| Crystal | Symmetry | Case | experimental value | Theory | Remark | Result |
|---|---|---|---|---|---|---|
| WPCl | - | neutral tungsten on the phosphorus site (W_P) in a sheet, 36 atoms per supercell, pure elements as reference | - | DFT (PBEsol) | - | formation enthalpy 3.17 eV |
| ReSTe | F-43m | - | volume 21.19 Å³/atom (diffraction) | DFT (PBEsol) | - | average volume per atom 21.0 A^3/atom |
| Na8Tl2ClF7Br2 | Pm | - | - | DFT-LDA | doubtful: it includes the strain energy of another functional's geometry | mixing enthalpy with respect to R-3m Na4TlCl4Br and R-3m Na4TlF4Br 12.15 meV/atom |
| Sr3Ca4La | Im-3m | - | - | r2SCAN meta-GGA | - | average volume per atom 46.3 A^3/atom |